DFT results

Crystal; Space group; System; Method; Remark; Result; expt.
4H-zinc sulphide; -; -; vdW-DF3-opt1; -; "theoretical width of the largest electronic gap close to EF 1.975 eV; theoretical HOMO-LUMO energy gap ΔEHL 1.975 eV"; band gap 3.85 eV (4H)
CrW; P4/nmm; -; LDA; doubtful: it includes the strain energy of another functional's geometry; ΔEf 0.1 eV atom⁻¹; -
Nb3V2CN4; P3m1; Bi substituting for Nb (site 1 of 3), 1 in 12; N12; -; average DOS within approximately ±0.4 eV of the Fermi level 0.417 states/eV per atom; -
Ca2Ga3InRh4; C222; -; HSE06; -; average DOS within approximately ±0.4 eV of the Fermi level 0.319 states/eV per atom; -
Hf4InMgN2(11-20) slab; P-6m2; 8.0 Å thick film; r2SCAN; -; WF 3.4 eV; -
CrIr3; P63/mmc; -; r2SCAN; -; ΔEf -0.2 eV atom⁻¹; -
GaPd2Sr2; C2/c; -; WC; doubtful: it includes the strain energy of another functional's geometry; ΔEf -0.7 eV atom⁻¹; -
Sc3Sn2Zr3; Fmmm; -; r2SCAN; -; "density 5.987 g/cm^3; average nearest-neighbor distance ⟨dNN⟩ 3.137 angstrom; a 8.847 angstrom; cell length b 8.899 angstrom; length of lattice vector c 9.102 angstrom; average distance d_avg from Sc to the 12 nearest atoms 3.164 angstrom"; -
MgHg2ZnS4; R3m; (11-20) surface, 6.0 Å film; HISS; -; ionization potential (IP) 6.8 eV; -
B5C3Hf8; I4/mmm; -; MACE-MPA-0 (machine-learned potential); -; "Hill shear modulus 114.3 GPa; Hill Young's modulus EH 286.7 GPa; highest phonon frequency at q = 0 for the cell used in the calculation 532.4 cm⁻¹; excess enthalpy over a mechanical mixture of Fm-3m HfC and Fm-3m HfB 45.42 meV per atom; Poisson's ratio (Hill) 0.254; longitudinal acoustic velocity (polycrystalline average) 5.488 km/s"; -
V3Al; Pm-3n; -; HSE12s; -; "average DOS within approximately ±0.4 eV of the Fermi level 0.710 states/eV per atom; spin polarisation in the vicinity of the Fermi level -41.69 %; maximum local spin moment 0.645 μ_B"; -
Ga3Rh4Sc; R-3m; neutral Sc on the Rh site (ScRh) (14-fold site), supercell of 32 atoms; PBEsol; -; average DOS within approximately ±0.4 eV of the Fermi level 0.390 states/eV per atom; -
CaITeTl; -; substitutional Se impurity at the I site (SeI) in a sheet, on 1 of 9 sublattice sites; r2SCAN; -; "total spin moment per cell 1 μ_B; maximum local spin moment 0.510 μ_B"; -
Cu2LaP2(100) slab; I4/mmm; 7.7 Å thick film; r²SCAN+SOC; -; average DOS within approximately ±0.2 eV of the Fermi level 0.313 states/eV per atom; -
LaO6Ti2; I-42m; -; LDA+U; -; average DOS within approximately ±0.4 eV of the Fermi level 0.541 states/eV per atom; -
GaInN2; Amm2; substitutional Ge impurity at the In site (GeIn) (site 2 of 3), on 1 of 8 sublattice sites; HSE06; -; "theoretical width of the largest electronic gap close to EF 1.261 eV; theoretical HOMO-LUMO energy gap ΔEHL 0.000 eV"; In0.5Ga0.5N (alloy, wurtzite, P63mc): band gap 1.75 eV (film, 295 K, optical absorption)
tetragonal germanium phosphide(110) slab; I4mm; 5.0 Å thick film; HSE06; doubtful: it includes the strain energy of another functional's geometry; surface formation energy 0.5 J m-2; -
Ge4SSe6Sn4Te; Pm; -; r2SCAN; -; cell volume per atom 26 Å³/atom; -
PtCoGe; -; (010) film, about 9 Å thick (on the ordered crystal's own axes); HSE06; -; average DOS within approximately ±0.2 eV of the Fermi level 0.466 states/eV per atom; -
FeS6Ta3; P6322; substitutional Co impurity at the Fe site (CoFe), on 1 of 4 sublattice sites; PBEsol; -; "average DOS within approximately ±0.4 eV of the Fermi level 0.400 states/eV per atom; spin polarisation in the vicinity of the Fermi level 1.41 %; maximum local spin moment 0.493 μ_B"; -
BRh3Sn; I4/mcm; -; PET-OMAD-S (machine-learned potential); -; cell volume per atom 14 Å³/atom; -
AgBPdPt(11-20) slab; R3m; 9.2 Å thick film; BLYP; -; WF 4.2 eV; -
Cl6Cu2Mo; R3; -; MS0; -; "average DOS within approximately ±0.2 eV of the Fermi level 0.483 states/eV per atom; spin polarisation in the vicinity of the Fermi level 99.93 %; maximum local spin moment 1.994 μ_B"; -
CoCu2RuTi4(110) slab; P4mm; 4.3 Å thick film; r2SCAN; doubtful; "average DOS within approximately ±0.2 eV of the Fermi level 0.940 states/eV per atom; spin polarisation in the vicinity of the Fermi level 13.65 %; maximum local spin moment 0.777 μ_B"; -
Mg3Lu4Co2; P2/m; -; HSE06; -; theoretical bandgap 0.0 eV; -
Ge5Si; P31m; -; BLYP; -; theoretical HOMO-LUMO energy gap ΔEHL 0.051 eV; -
BaNiRuGe2; I-4m2; neutral Ge-on-Ni antisite, 25-atom cell, from the pure elements; optPBE-vdW; doubtful: it includes the strain energy of another functional's geometry; defect formation energy 1.8 eV; -
Ag2La6Zn(11-20) slab; P-3m1; 10.9 Å thick film; PET-MAD-S 1.6 (machine-learned potential); -; surface formation energy 0.7 J m-2; -
LaIrAl2; Cmcm; (001) surface, 7.3 Å film; vdW-DF-C09; -; average DOS within approximately ±0.2 eV of the Fermi level 0.660 states/eV per atom; -
LaScSe4Tl2; P2/m; substitutional Hf impurity at the Sc site (HfSc), on 1 of 4 sublattice sites; HSE06; -; ΔE_sub 1.8 eV; -
AgAs2Ce(100) slab; P4/nmm; 4.0 Å thick film; optPBE-vdW; doubtful: it includes the strain energy of another functional's geometry; surface formation energy 1.1 J m-2; -
Al3As2InP2; R3m; substitutional Se impurity at the P site (SeP) (next to 1 Al and 3 In), on 1 of 8 sublattice sites; HSE06; -; "theoretical width of the largest electronic gap close to EF 1.917 eV; theoretical HOMO-LUMO energy gap ΔEHL 0.000 eV"; -